{"formula": "Nb₃Rh₂As₂", "sg": "C2/m, monoclinic", "xc": "r2SCAN+rVV10", "V/N [Å³ per atom]": 16}
{"formula": "HoOF", "sg": "R-3m", "xc": "r2SCAN+rVV10", "V/N [Å³ per atom]": 13}
{"formula": "GeSbAsSe5", "sg": "R3m", "xc": "r2SCAN+rVV10", "V/N [Å³ per atom]": 24}
{"formula": "rutile chromium(IV) oxide", "sg": "P4₂/mnm, tetragonal", "xc": "r2SCAN meta-GGA", "V/N [Å³ per atom]": 9, "measured": "volume 9.50 Å³/atom (diffraction)"}
{"formula": "Ca₂MnAl₃", "sg": "P6₃/mmc, hexagonal", "xc": "r2SCAN meta-GGA", "V/N [Å³ per atom]": 21}
{"formula": "SrCaPd₂O₅", "sg": "P2₁2₁2, orthorhombic", "xc": "r2SCAN meta-GGA", "V/N [Å³ per atom]": 14}
{"formula": "InGaV₂O₆", "sg": "C2/m, monoclinic", "xc": "r2SCAN+U", "V/N [Å³ per atom]": 12}
{"formula": "Ga₃Te₂", "sg": "R3̄m, rhombohedral", "xc": "r2SCAN+rVV10", "V/N [Å³ per atom]": 29}